Relaxed structures from a DFT study of Pt on Al's site in AlP (F-43m)

They can include metastable forms and reference structures, such as a clean host or a free molecule. Learned potentials proposed many of the starting structures, and made any amorphous part.

A periodic cell (Al63P64Pt, atomic moments summing to 0.6 μB), relaxed in r2SCAN with forces of up to 0.12 eV/Å left:
128
Lattice="-10.9567 0 10.9567 0 10.9567 10.9567 -10.9567 10.9567 0" pbc="T T T"
Al -2.693 0.044 2.737
Al -5.461 2.73 2.729
Al -8.205 5.465 2.744
Al -2.735 5.46 2.728
Al -5.483 8.205 2.741
Al -10.896 8.221 2.769
Al -8.196 10.936 2.798
Al -10.954 13.695 2.767
P -4.105 4.1 4.111
P -6.843 6.834 4.12
P -12.318 12.341 4.149
P -9.56 9.575 4.166
Al -5.478 0.009 5.479
Al -10.951 5.49 5.471
Al -5.478 5.462 5.486
Al -0.004 5.483 5.481
Al -13.688 8.236 5.478
Al -8.196 8.195 5.515
Al -2.749 8.203 5.46
Al -10.945 10.958 5.503
Al -5.484 10.957 5.473
Al -13.703 13.7 5.502
P -4.109 6.839 6.848
P -6.855 4.096 6.857
P -9.585 6.835 6.869
P -12.323 9.594 6.864
P -6.834 9.585 6.864
P -15.078 12.326 6.864
P -9.576 12.335 6.862
P -12.326 15.071 6.86
Al -8.225 5.454 8.239
Al -16.447 8.23 8.223
Al -10.955 8.214 8.229
Al -5.464 8.211 8.228
Al -13.701 10.957 8.231
Al -8.206 10.959 8.225
Al -16.46 13.682 8.239
Al -10.953 13.7 8.226
Al -13.702 16.434 8.227
P -9.609 4.077 9.595
P -12.33 6.846 9.591
P -6.847 6.843 9.59
P -15.073 9.592 9.598
P -9.583 9.591 9.59
P -4.086 9.604 9.572
P -17.84 12.307 9.602
P -12.327 12.331 9.593
P -6.833 12.333 9.585
P -15.075 15.06 9.593
P -9.581 15.071 9.591
P -12.314 17.808 9.579
Pt -11.011 0.115 10.922
Al -2.667 8.28 10.931
Al -5.46 10.96 10.948
Al -10.961 5.47 10.96
Al -13.7 8.214 10.96
Al -8.214 8.217 10.958
Al -16.454 10.948 10.971
Al -10.957 10.957 10.959
Al -19.236 13.637 10.982
Al -13.702 13.694 10.964
Al -8.208 13.697 10.954
Al -16.432 16.439 10.961
Al -10.951 16.439 10.959
Al -8.246 19.194 10.961
P -12.32 4.087 12.322
P -15.066 6.841 12.329
P -9.586 6.846 12.322
P -17.816 9.579 12.341
P -12.331 9.589 12.325
P -6.839 9.597 12.315
P -15.078 12.327 12.328
P -9.585 12.333 12.321
P -4.083 12.329 12.312
P -17.83 15.051 12.322
P -12.326 15.07 12.322
P -6.837 15.061 12.326
P -15.029 17.847 12.305
P -9.574 17.794 12.336
P -12.189 20.609 12.342
P -20.584 12.227 12.429
Al -8.213 5.487 13.7
Al -10.96 8.214 13.689
Al -5.459 8.237 13.683
Al -13.705 10.955 13.694
Al -8.213 10.959 13.687
Al -16.438 13.705 13.696
Al -10.958 13.698 13.693
Al -13.686 16.457 13.683
P -15.067 15.094 15.047
P -12.33 6.838 15.054
P -15.075 9.583 15.059
P -9.588 9.592 15.051
P -17.796 12.344 15.08
P -12.336 12.334 15.055
P -6.841 12.328 15.059
P -20.537 15.081 15.074
P -9.586 15.063 15.066
P -17.791 17.826 15.053
P -12.321 17.826 15.059
P -15.043 20.563 15.051
Al -8.219 8.226 16.426
Al -10.967 10.956 16.416
Al -19.171 13.71 16.445
Al -13.705 13.714 16.416
Al -8.219 13.688 16.433
Al -16.434 16.452 16.432
P -12.339 9.581 17.769
P -9.602 12.325 17.791
P -15.091 12.35 17.768
P -17.806 15.089 17.807
P -12.341 15.092 17.782
P -20.543 17.813 17.796
P -15.07 17.831 17.799
P -17.822 20.553 17.811
Al -10.968 8.23 19.148
Al -13.719 10.966 19.1
Al -10.983 13.7 19.139
Al -8.27 10.956 19.186
Al -16.434 13.713 19.168
Al -13.706 16.449 19.166
Al -19.177 16.452 19.178
P -12.389 12.324 20.446
P -15.071 15.084 20.538
P -17.816 17.824 20.55
P -20.627 20.544 20.581
Al -13.682 13.693 21.876
Al -16.442 16.444 21.909

A periodic cell (Al63P64Pt, charge +2, atomic moments summing to 0.6 μB), relaxed in r2SCAN:
128
Lattice="-10.9567 0 10.9567 0 10.9567 10.9567 -10.9567 10.9567 0" pbc="T T T"
Al -2.759 2.738 0.026
Al -5.478 5.479 0.009
Al -8.2 8.223 0.05
Al -5.491 2.752 2.743
Al -8.212 5.478 2.745
Al -2.739 5.468 2.739
Al -5.461 8.2 2.75
Al -2.759 0.065 2.758
Al -0.033 2.736 2.757
Al -10.908 8.222 2.76
Al -8.165 10.912 2.794
P -4.108 4.104 4.108
P -6.845 6.845 4.112
P -9.576 9.587 4.137
P -12.322 12.326 4.132
Al -5.479 0.029 5.478
Al -8.214 2.752 5.464
Al -2.744 2.752 5.492
Al -10.949 5.48 5.478
Al -5.478 5.473 5.479
Al -0.011 5.48 5.477
Al -13.687 8.226 5.489
Al -8.207 8.2 5.497
Al -2.749 8.202 5.461
Al -5.478 10.95 5.478
Al -10.95 10.955 5.503
Al -8.217 13.695 5.491
P -6.849 4.105 6.848
P -4.111 6.846 6.845
P -6.848 9.588 6.848
P -9.59 6.839 6.856
P -12.322 9.588 6.858
P -15.062 12.327 6.852
P -9.586 12.331 6.857
P -12.322 15.073 6.852
Al -8.2 0.065 8.197
Al -10.931 2.74 8.194
Al -5.465 2.752 8.213
Al -13.695 5.485 8.217
Al -8.218 5.468 8.217
Al -2.744 5.479 8.212
Al -16.426 8.227 8.226
Al -10.954 8.213 8.225
Al -5.494 8.202 8.207
Al -0.05 8.226 8.199
Al -2.791 10.919 8.164
Al -13.689 10.96 8.225
Al -8.22 10.952 8.22
Al -10.957 13.699 8.223
Al -5.492 13.696 8.215
Al -8.226 16.442 8.226
P -9.597 4.092 9.592
P -12.325 6.842 9.589
P -6.856 6.84 9.588
P -15.056 9.588 9.592
P -9.589 9.587 9.588
P -4.133 9.591 9.576
P -17.782 12.325 9.591
P -12.323 12.331 9.59
P -6.856 12.332 9.584
P -15.062 15.072 9.59
P -9.59 15.074 9.59
P -12.324 17.809 9.588
Al -8.202 2.735 10.922
Al -5.479 5.48 10.944
Al -2.755 8.227 10.905
Al -5.502 10.956 10.95
Pt -10.958 0.04 10.955
Al -10.958 5.478 10.956
Al -13.689 8.214 10.959
Al -8.225 8.214 10.953
Al -16.412 10.955 10.963
Al -10.957 10.956 10.956
Al -13.69 13.699 10.956
Al -8.223 13.699 10.957
Al -10.956 16.435 10.957
P -12.321 4.092 12.318
P -15.058 6.839 12.324
P -9.591 6.842 12.322
P -17.778 9.588 12.337
P -12.326 9.587 12.324
P -6.858 9.589 12.32
P -20.528 12.245 12.345
P -15.057 12.331 12.327
P -9.59 12.332 12.322
P -4.13 12.326 12.32
P -17.812 15.056 12.335
P -12.324 15.073 12.323
P -6.851 15.072 12.322
P -15.057 17.823 12.327
P -9.587 17.809 12.327
P -12.29 20.591 12.301
Al -8.221 5.484 13.693
Al -10.96 8.214 13.687
Al -5.49 8.227 13.686
Al -13.693 10.952 13.692
Al -8.225 10.96 13.688
Al -16.423 13.694 13.696
Al -10.956 13.699 13.69
Al -13.687 16.442 13.688
P -12.325 6.84 15.057
P -15.065 9.588 15.065
P -9.592 9.589 15.054
P -17.794 12.341 15.076
P -12.329 12.332 15.056
P -6.852 12.327 15.06
P -20.535 15.057 15.06
P -15.064 15.082 15.06
P -9.591 15.072 15.061
P -17.805 17.811 15.064
P -12.328 17.822 15.058
P -15.06 20.54 15.059
Al -8.226 8.226 16.423
Al -10.963 10.956 16.409
Al -13.698 13.697 16.42
Al -16.436 16.442 16.434
P -12.338 9.591 17.778
P -15.078 12.342 17.792
P -9.593 12.327 17.781
P -17.81 15.082 17.807
P -12.337 15.06 17.805
P -20.543 17.823 17.812
P -15.068 17.812 17.803
P -17.812 20.541 17.809
P -12.343 12.258 20.522
P -15.062 15.059 20.532
P -17.813 17.823 20.543
P -20.572 20.591 20.577

A periodic cell (Al26P27Pt, charge +3), relaxed in HSE06:
54
Lattice="-8.2175 0 8.2175 0 8.2175 8.2175 -8.2175 8.2175 0" pbc="T T T"
Al -2.757 2.765 0.091
Al -5.434 5.442 0.078
Al -5.474 2.759 2.745
Al -2.78 0.095 2.78
Al -0.089 2.768 2.76
Al -8.145 5.443 2.783
Al -2.751 5.486 2.751
Al -5.457 8.172 2.763
P -4.107 4.117 4.109
P -6.853 6.865 4.122
P -9.581 9.587 4.137
Al -5.437 0.095 5.437
Al -0.078 5.445 5.434
Al -8.13 2.763 5.461
Al -2.743 2.756 5.473
Al -10.931 5.483 5.503
Al -5.468 5.485 5.464
Al -8.214 8.217 5.505
Al -2.758 8.172 5.46
Al -5.488 10.93 5.491
P -6.852 4.146 6.849
P -4.125 6.865 6.848
P -9.583 6.856 6.851
P -12.296 9.587 6.854
P -6.851 9.589 6.853
P -9.578 12.313 6.855
Al -5.457 2.77 8.124
Al -2.783 5.444 8.136
Al -8.217 5.508 8.219
Al -10.931 8.216 8.221
Al -5.502 8.218 8.215
Al -8.217 10.935 8.219
Pt -8.211 16.372 8.223
P -15.127 9.553 9.522
P -9.585 4.145 9.585
P -12.313 6.866 9.585
P -6.85 6.857 9.583
P -9.584 9.588 9.583
P -4.139 9.589 9.583
P -12.332 12.312 9.608
P -6.856 12.315 9.58
P -9.583 15.088 9.579
Al -5.502 5.487 10.934
Al -8.22 8.217 10.931
Al -10.941 10.931 10.949
P -9.586 6.867 12.312
P -12.325 9.601 12.327
P -6.854 9.587 12.297
P -15.047 12.313 12.321
P -9.601 12.311 12.337
P -12.325 15.034 12.328
P -12.318 12.311 15.048
P -9.517 9.542 15.138
P -15.071 15.087 15.071

A periodic cell (Al26P27Pt, charge +2, net moment 1 μB), relaxed in HSE06:
54
Lattice="-8.2175 0 8.2175 0 8.2175 8.2175 -8.2175 8.2175 0" pbc="T T T"
Al -2.752 2.733 0.034
Al -5.455 5.479 0.058
Al -5.478 2.755 2.741
Al -2.729 5.453 2.735
Al -2.761 0.093 2.761
Al -0.041 2.734 2.754
Al -8.163 5.477 2.767
Al -5.422 8.162 2.796
P -4.108 4.114 4.109
P -6.84 6.85 4.136
P -9.574 9.587 4.141
Al -2.789 8.17 5.427
Al -5.458 0.093 5.455
Al -8.187 2.736 5.462
Al -2.738 2.756 5.477
Al -10.943 5.481 5.492
Al -5.484 5.453 5.486
Al -0.057 5.484 5.458
Al -8.207 8.21 5.506
Al -5.486 10.95 5.489
P -4.134 6.853 6.839
P -6.863 4.095 6.859
P -9.584 6.846 6.852
P -12.294 9.588 6.859
P -6.851 9.6 6.852
P -9.582 12.332 6.852
Pt -8.219 0.041 8.217
Al -5.466 2.731 8.174
Al -8.217 5.481 8.217
Al -2.757 5.486 8.157
Al -10.931 8.211 8.228
Al -5.502 8.212 8.21
Al -8.215 10.957 8.22
P -9.574 4.095 9.573
P -12.299 6.849 9.596
P -6.851 6.846 9.582
P -15.047 9.487 9.611
P -9.583 9.6 9.583
P -4.138 9.592 9.574
P -12.323 12.328 9.592
P -6.85 12.333 9.586
P -9.548 15.117 9.565
Al -5.491 5.484 10.943
Al -8.225 8.212 10.93
Al -10.946 10.95 10.949
P -9.594 6.854 12.301
P -12.327 9.616 12.326
P -6.863 9.591 12.297
P -15.059 12.329 12.33
P -9.595 12.33 12.323
P -12.325 15.059 12.327
P -9.606 9.505 15.039
P -12.329 12.33 15.06
P -15.091 15.119 15.102

A periodic cell (Al26P27Pt, charge +1), relaxed in HSE06 with forces of up to 0.11 eV/Å left:
54
Lattice="-8.2175 0 8.2175 0 8.2175 8.2175 -8.2175 8.2175 0" pbc="T T T"
Al -5.486 5.525 0.038
Al -2.734 0.08 2.737
Al -2.715 5.411 2.719
Al -8.18 5.521 2.74
Al -5.373 8.141 2.848
Al -8.196 10.914 2.75
P -4.108 4.092 4.11
P -9.567 9.59 4.137
P -6.831 6.831 4.158
Al -2.835 8.154 5.378
Al -5.485 0.081 5.479
Al -5.496 5.412 5.504
Al -10.951 5.486 5.485
Al -8.207 8.205 5.507
Al -10.948 10.964 5.488
Al -5.49 10.972 5.493
P -4.149 6.837 6.832
P -6.869 4.036 6.866
P -9.577 6.832 6.86
P -12.302 9.59 6.867
P -6.852 9.603 6.855
P -9.584 12.349 6.851
Pt -8.22 0.218 8.216
Al -8.216 5.44 8.218
Al -2.727 5.53 8.178
Al -10.932 8.206 8.228
Al -5.5 8.207 8.211
Al -13.693 10.909 8.238
Al -2.744 10.916 8.189
Al -8.215 10.973 8.219
P -9.497 15.176 9.517
P -9.566 4.037 9.567
P -12.281 6.832 9.604
P -6.859 6.833 9.575
P -9.582 9.604 9.58
P -4.13 9.593 9.566
P -12.313 12.35 9.581
P -6.85 12.35 9.587
P -14.963 9.413 9.704
Al -5.483 5.487 10.95
Al -8.225 8.208 10.931
Al -10.943 10.971 10.945
Al -5.485 10.965 10.948
P -9.602 6.836 12.281
P -12.328 9.644 12.326
P -6.869 9.595 12.3
P -15.068 12.353 12.34
P -9.588 12.355 12.31
P -12.326 15.082 12.327
Al -8.257 5.526 13.701
Al -8.247 10.921 13.681
P -9.691 9.443 14.946
P -12.341 12.354 15.07
P -15.146 15.177 15.147

A periodic cell (Al26P27Pt, net moment 1 μB), relaxed in HSE06 with forces of up to 0.11 eV/Å left:
54
Lattice="-8.2175 0 8.2175 0 8.2175 8.2175 -8.2175 8.2175 0" pbc="T T T"
Al -2.691 0.019 2.69
Al -2.742 5.437 2.716
Al -8.189 5.472 2.74
Al -8.202 10.936 2.734
Al -5.453 8.189 2.782
P -4.116 4.083 4.102
P -6.837 6.824 4.131
P -9.58 9.581 4.11
Al -2.784 8.2 5.418
Al -5.484 5.436 5.495
Al -0.039 5.481 5.47
Al -8.215 8.199 5.48
Al -10.972 10.931 5.477
Al -5.486 10.958 5.472
P -9.595 6.841 6.846
P -4.115 6.837 6.835
P -6.851 9.584 6.842
P -9.597 12.307 6.836
P -6.868 4.07 6.851
P -12.349 9.575 6.858
Pt -8.249 0.148 8.192
Al -8.228 5.455 8.21
Al -2.714 5.494 8.19
Al -10.971 8.198 8.219
Al -5.481 8.203 8.204
Al -13.729 10.921 8.243
Al -8.224 10.944 8.213
Al -5.51 13.704 8.231
P -9.455 15.079 9.507
P -9.586 4.069 9.569
P -12.332 6.831 9.591
P -6.857 6.839 9.57
P -9.602 9.583 9.577
P -4.101 9.58 9.56
P -12.328 12.341 9.572
P -6.848 12.306 9.587
P -15.035 9.501 9.663
Al -5.482 5.483 10.948
Al -8.233 8.201 10.939
Al -5.479 10.926 10.948
Al -10.967 10.958 10.945
P -9.61 6.832 12.294
P -12.339 9.606 12.313
P -6.876 9.581 12.315
P -15.07 12.342 12.324
P -9.607 12.348 12.305
P -12.334 15.096 12.318
Al -5.545 8.232 13.731
Al -8.26 10.948 13.677
Al -10.972 13.7 13.69
P -9.664 9.547 14.954
P -12.35 12.345 15.058
P -15.194 15.073 15.152
Al -10.952 10.936 16.384

A periodic cell (Al26P27Pt, charge -1, net moment 2 μB), relaxed in HSE06:
54
Lattice="-8.2175 0 8.2175 0 8.2175 8.2175 -8.2175 8.2175 0" pbc="T T T"
Al -2.72 5.446 2.725
Al -8.232 5.518 2.714
Al -5.442 8.2 2.778
P -4.108 4.098 4.109
P -6.841 6.833 4.125
P -9.582 9.587 4.11
Al -2.774 8.206 5.442
Al -5.492 5.446 5.498
Al -8.213 8.211 5.48
Al -10.947 10.952 5.488
P -4.119 6.837 6.844
P -6.846 9.595 6.849
P -9.586 12.346 6.849
P -6.857 4.061 6.857
P -9.582 6.838 6.852
P -12.326 9.589 6.854
Pt -8.226 0.185 8.211
Al -8.217 5.445 8.218
Al -13.724 5.522 8.201
Al -10.957 8.21 8.221
Al -5.476 8.211 8.217
Al -8.215 10.972 8.22
Al -10.923 13.742 8.236
Al -13.709 10.912 8.263
P -9.522 15.133 9.538
P -9.577 4.06 9.579
P -12.312 6.834 9.594
P -6.851 6.838 9.583
P -9.588 9.595 9.586
P -4.106 9.59 9.582
P -12.317 12.343 9.575
P -6.846 12.347 9.588
P -14.996 9.516 9.663
Al -16.39 10.914 10.948
Al -5.486 10.951 10.949
Al -10.929 16.43 10.931
Al -8.219 8.212 10.956
Al -10.959 10.971 10.961
Al -13.689 13.69 10.962
P -9.59 6.837 12.313
P -12.327 9.605 12.325
P -6.853 9.588 12.327
P -15.076 12.344 12.335
P -9.579 12.346 12.317
P -12.326 15.082 12.326
Al -8.264 10.92 13.701
Al -13.692 10.971 13.693
Al -16.418 13.74 13.726
Al -10.963 13.689 13.692
Al -13.722 16.43 13.723
P -9.665 9.54 14.979
P -12.337 12.345 15.077
P -15.121 15.134 15.125
Al -10.947 10.917 16.387

A periodic cell (Al26P27Pt, charge -2, net moment 1 μB), relaxed in HSE06:
54
Lattice="-8.2175 0 8.2175 0 8.2175 8.2175 -8.2175 8.2175 0" pbc="T T T"
P -4.117 4.093 4.101
P -6.85 6.833 4.084
P -9.586 9.577 4.075
Al -5.489 5.473 5.478
Al -8.219 8.202 5.45
Al -10.965 10.918 5.468
P -6.853 4.088 6.835
P -9.596 6.842 6.837
P -4.092 6.835 6.835
P -12.364 9.577 6.842
P -6.846 9.577 6.831
P -9.601 12.305 6.828
Pt -8.224 0.076 8.203
Al -8.22 5.456 8.205
Al -10.986 8.203 8.208
Al -5.462 8.202 8.203
Al -8.223 10.948 8.207
Al -10.923 13.7 8.235
Al -5.522 13.7 8.177
Al -13.737 10.928 8.265
P -9.508 15.044 9.506
P -9.592 4.092 9.575
P -12.35 6.832 9.576
P -6.852 6.844 9.578
P -15.057 9.577 9.604
P -9.6 9.576 9.579
P -4.085 9.574 9.568
P -12.329 12.329 9.57
P -6.846 12.306 9.583
Al -10.959 5.468 10.938
Al -13.724 8.247 10.925
Al -16.387 10.933 10.918
Al -5.479 10.92 10.943
Al -8.248 13.697 10.917
Al -10.892 16.377 10.883
Al -8.226 8.205 10.965
Al -10.976 10.954 10.962
Al -13.689 13.682 10.956
P -9.595 6.831 12.326
P -12.331 9.567 12.315
P -6.856 9.579 12.336
P -15.074 12.329 12.316
P -9.588 12.329 12.314
P -12.331 15.089 12.314
Al -10.936 8.249 13.703
Al -8.277 10.928 13.712
Al -13.683 10.956 13.671
Al -16.416 13.696 13.713
Al -10.974 13.681 13.674
Al -13.77 16.376 13.747
P -9.608 9.578 15.029
P -12.333 12.329 15.063
P -15.154 15.041 15.124
Al -10.926 10.928 16.368

A periodic cell (Al26P27Pt, charge -3), relaxed in HSE06:
54
Lattice="-8.2175 0 8.2175 0 8.2175 8.2175 -8.2175 8.2175 0" pbc="T T T"
P -4.105 4.111 4.107
P -6.851 6.848 4.095
P -9.592 9.593 4.09
Al -5.488 5.486 5.488
Al -8.219 8.22 5.458
Al -10.947 10.949 5.491
P -6.845 4.09 6.846
P -9.585 6.844 6.846
P -12.346 9.591 6.846
P -6.842 9.594 6.844
P -9.589 12.352 6.848
P -4.092 6.846 6.85
Pt -8.222 0.06 8.213
Al -8.219 5.448 8.221
Al -10.974 8.216 8.216
Al -5.454 8.219 8.219
Al -8.217 10.978 8.217
Al -13.739 10.911 8.283
Al -10.912 13.74 8.282
P -9.592 4.085 9.592
P -6.846 6.847 9.586
P -12.343 6.85 9.584
P -15.073 9.558 9.58
P -9.592 9.595 9.591
P -4.089 9.593 9.594
P -12.329 12.331 9.571
P -6.847 12.35 9.586
P -9.549 15.092 9.559
Al -10.944 5.49 10.945
Al -13.734 8.273 10.922
Al -16.369 10.909 10.915
Al -5.489 10.95 10.948
Al -8.277 13.737 10.915
Al -10.912 16.371 10.915
Al -8.218 8.215 10.976
Al -10.975 10.971 10.98
Al -13.684 13.676 10.968
P -9.585 6.849 12.345
P -12.326 9.57 12.327
P -6.845 9.588 12.343
P -15.08 12.331 12.323
P -9.569 12.33 12.331
P -12.327 15.078 12.325
Al -10.919 8.276 13.735
Al -8.28 10.91 13.738
Al -13.674 10.97 13.676
Al -16.372 13.739 13.74
Al -10.968 13.673 13.685
Al -13.738 16.372 13.739
P -9.576 9.563 15.071
P -12.323 12.329 15.084
P -15.098 15.093 15.099
Al -10.913 10.908 16.369
Al -13.739 13.739 16.372

A periodic cell (Al26P27Pt, charge +1, net moment 2 μB), relaxed in HSE06:
54
Lattice="-8.2175 0 8.2175 0 8.2175 8.2175 -8.2175 8.2175 0" pbc="T T T"
Al -5.465 5.454 0.047
Al -2.71 0.038 2.713
Al -5.471 2.728 2.745
Al -0.025 2.763 2.742
Al -2.747 5.48 2.746
Al -5.472 8.214 2.748
Al -8.169 5.451 2.759
P -4.11 4.103 4.108
P -6.843 6.857 4.113
P -9.577 9.589 4.108
Al -5.507 0.038 5.505
Al -2.747 2.728 5.472
Al -8.196 2.758 5.479
Al -10.949 5.49 5.487
Al -5.471 5.48 5.472
Al -0.051 5.451 5.459
Al -8.213 8.216 5.484
Al -2.741 8.215 5.473
Al -5.475 10.952 5.479
P -6.849 4.131 6.847
P -9.587 6.86 6.85
P -4.11 6.858 6.842
P -6.841 9.587 6.843
P -9.589 12.298 6.846
P -12.331 9.589 6.857
Pt -8.211 0.012 8.223
Al -10.949 2.756 8.239
Al -5.482 2.759 8.194
Al -8.216 5.494 8.218
Al -2.751 5.456 8.167
Al -10.956 8.216 8.222
Al -5.479 8.216 8.214
Al -8.217 10.932 8.218
P -9.52 15.027 9.528
P -9.587 4.132 9.587
P -12.326 6.856 9.592
P -6.847 6.86 9.586
P -15.073 9.587 9.591
P -9.594 9.588 9.591
P -4.104 9.59 9.577
P -12.327 12.333 9.596
P -6.847 12.3 9.588
Al -5.483 5.492 10.95
Al -8.221 8.217 10.953
Al -10.956 10.951 10.96
P -9.592 6.857 12.321
P -12.325 9.595 12.328
P -6.858 9.59 12.328
P -15.054 12.334 12.324
P -9.596 12.333 12.33
P -12.325 15.082 12.328
P -9.573 9.58 15.07
P -12.322 12.333 15.059
P -15.134 15.025 15.123

A periodic cell (Al26P27Pt, charge -1), relaxed in HSE06:
54
Lattice="-8.2175 0 8.2175 0 8.2175 8.2175 -8.2175 8.2175 0" pbc="T T T"
Al -2.773 5.476 2.708
Al -10.86 8.193 2.672
Al -5.527 8.254 2.733
Al -8.185 5.433 2.757
P -4.122 4.09 4.096
P -6.833 6.832 4.118
P -9.583 9.588 4.103
Al -0.051 5.434 5.444
Al -2.784 2.689 5.473
Al -5.461 5.474 5.496
Al -8.215 8.204 5.468
P -6.856 4.113 6.843
P -4.067 6.848 6.846
P -9.609 6.859 6.842
P -6.836 9.577 6.837
P -9.609 12.266 6.825
P -12.397 9.57 6.859
Pt -8.228 0.045 8.213
Al -8.23 5.479 8.207
Al -11.008 8.2 8.218
Al -5.452 8.206 8.207
Al -8.223 10.926 8.213
Al -10.898 13.689 8.211
Al -5.554 13.692 8.199
Al -5.544 2.726 8.264
P -9.418 14.998 9.53
P -9.596 4.114 9.58
P -12.395 6.844 9.579
P -6.847 6.85 9.574
P -15.111 9.599 9.644
P -9.62 9.575 9.578
P -4.051 9.573 9.555
P -12.326 12.342 9.567
P -6.838 12.273 9.595
Al -8.233 8.207 10.945
Al -5.456 10.898 10.944
Al -8.201 2.763 10.96
Al -5.466 5.485 10.951
Al -10.985 10.955 10.957
P -9.613 6.836 12.296
P -12.333 9.575 12.321
P -6.877 9.588 12.323
P -15.055 12.347 12.32
P -9.617 12.345 12.313
P -12.331 15.108 12.32
Al -10.923 8.249 13.688
Al -5.592 8.189 13.747
Al -13.686 10.957 13.678
Al -8.258 10.981 13.683
Al -10.983 13.699 13.69
P -9.562 9.597 14.997
P -12.345 12.338 15.069
P -15.256 14.999 15.105
Al -10.903 10.948 16.369

A periodic cell (Al26P27Pt, net moment 3 μB), relaxed in HSE06:
54
Lattice="-8.2175 0 8.2175 0 8.2175 8.2175 -8.2175 8.2175 0" pbc="T T T"
Al -2.731 2.733 0.013
Al -5.472 5.474 0.009
Al -2.74 0.014 2.74
Al -5.477 2.746 2.741
Al -0.01 2.735 2.734
Al -8.211 5.474 2.745
P -4.109 4.119 4.109
P -6.849 6.855 4.107
P -9.588 9.592 4.114
Al -5.477 0.014 5.478
Al -8.208 2.733 5.486
Al -2.74 2.746 5.476
Al -10.951 5.473 5.484
Al -5.478 5.486 5.476
Al -0.008 5.476 5.475
Al -8.216 8.218 5.48
P -6.847 4.119 6.846
P -9.586 6.853 6.848
P -4.109 6.855 6.848
P -12.32 9.592 6.846
P -6.848 9.593 6.848
P -9.587 12.329 6.847
Al -5.484 2.735 8.204
Al -8.217 5.48 8.218
Al -2.743 5.476 8.207
Al -10.955 8.218 8.219
Al -5.479 8.218 8.217
Al -8.217 10.958 8.218
Pt -8.216 16.422 8.219
P -9.588 4.119 9.589
P -12.326 6.855 9.586
P -6.849 6.853 9.586
P -15.071 9.582 9.581
P -9.586 9.592 9.587
P -4.114 9.592 9.589
P -12.331 12.322 9.59
P -6.848 12.329 9.587
P -9.59 15.06 9.591
Al -10.957 5.486 10.958
Al -5.483 5.475 10.952
Al -13.697 8.22 10.955
Al -8.218 8.218 10.957
Al -10.957 10.953 10.961
P -9.586 6.855 12.327
P -12.324 9.591 12.328
P -6.847 9.592 12.322
P -15.062 12.322 12.322
P -9.588 12.321 12.333
P -12.326 15.059 12.327
Al -10.952 8.22 13.701
Al -13.692 10.953 13.694
P -9.578 9.58 15.076
P -12.319 12.321 15.064
P -15.06 15.059 15.063

A periodic cell (Al26P27Pt, charge +3), relaxed in DD-RSH-CAM:
54
Lattice="-8.2175 0 8.2175 0 8.2175 8.2175 -8.2175 8.2175 0" pbc="T T T"
Al -2.755 2.763 0.092
Al -5.435 5.443 0.079
Al -5.474 2.759 2.745
Al -2.78 0.097 2.779
Al -0.09 2.767 2.758
Al -8.145 5.444 2.782
Al -2.751 5.486 2.751
Al -5.459 8.172 2.76
P -4.107 4.117 4.109
P -6.852 6.865 4.122
P -9.581 9.587 4.138
Al -5.438 0.097 5.438
Al -0.079 5.446 5.435
Al -8.129 2.761 5.463
Al -2.743 2.757 5.473
Al -10.93 5.483 5.504
Al -5.467 5.485 5.464
Al -8.213 8.217 5.505
Al -2.756 8.173 5.462
Al -5.488 10.929 5.491
P -6.851 4.148 6.849
P -4.125 6.866 6.847
P -9.583 6.856 6.851
P -12.295 9.587 6.854
P -6.851 9.589 6.853
P -9.578 12.313 6.855
Al -5.458 2.768 8.123
Al -2.782 5.445 8.134
Al -8.217 5.508 8.219
Al -10.931 8.215 8.221
Al -5.502 8.218 8.215
Al -8.217 10.935 8.219
Pt -8.211 16.369 8.223
P -15.129 9.552 9.521
P -9.586 4.147 9.585
P -12.312 6.866 9.586
P -6.851 6.858 9.582
P -9.584 9.588 9.583
P -4.14 9.59 9.583
P -12.332 12.312 9.608
P -6.856 12.315 9.58
P -9.585 15.087 9.581
Al -5.503 5.487 10.933
Al -8.22 8.217 10.931
Al -10.941 10.93 10.949
P -9.586 6.867 12.311
P -12.324 9.6 12.327
P -6.854 9.588 12.296
P -15.046 12.312 12.32
P -9.601 12.311 12.338
P -12.325 15.033 12.328
P -12.317 12.31 15.048
P -9.515 9.541 15.14
P -15.069 15.086 15.069

A periodic cell (Al26P27Pt, charge +2, net moment 1 μB), relaxed in DD-RSH-CAM:
54
Lattice="-8.2175 0 8.2175 0 8.2175 8.2175 -8.2175 8.2175 0" pbc="T T T"
Al -2.751 2.732 0.033
Al -5.455 5.48 0.059
Al -5.478 2.755 2.741
Al -2.729 5.453 2.735
Al -2.76 0.096 2.76
Al -0.041 2.732 2.752
Al -8.161 5.478 2.766
Al -5.422 8.163 2.796
P -4.108 4.115 4.109
P -6.839 6.85 4.136
P -9.574 9.588 4.142
Al -2.789 8.171 5.428
Al -5.459 0.096 5.456
Al -8.188 2.735 5.463
Al -2.739 2.756 5.477
Al -10.942 5.481 5.493
Al -5.484 5.453 5.486
Al -0.058 5.485 5.459
Al -8.207 8.21 5.506
Al -5.486 10.95 5.49
P -4.135 6.854 6.839
P -6.863 4.095 6.859
P -9.584 6.846 6.853
P -12.293 9.589 6.859
P -6.851 9.6 6.852
P -9.582 12.331 6.852
Pt -8.218 0.037 8.218
Al -5.468 2.73 8.173
Al -8.217 5.48 8.217
Al -2.756 5.487 8.156
Al -10.931 8.21 8.228
Al -5.502 8.212 8.21
Al -8.215 10.956 8.22
P -9.575 4.095 9.573
P -12.298 6.849 9.597
P -6.851 6.846 9.582
P -15.046 9.486 9.612
P -9.583 9.6 9.583
P -4.139 9.593 9.573
P -12.323 12.329 9.592
P -6.85 12.332 9.586
P -9.549 15.117 9.566
Al -5.492 5.484 10.943
Al -8.225 8.212 10.931
Al -10.946 10.949 10.949
P -9.595 6.854 12.301
P -12.327 9.616 12.326
P -6.863 9.592 12.296
P -15.06 12.329 12.33
P -9.594 12.331 12.322
P -12.325 15.059 12.327
P -9.607 9.504 15.039
P -12.329 12.33 15.06
P -15.09 15.118 15.101
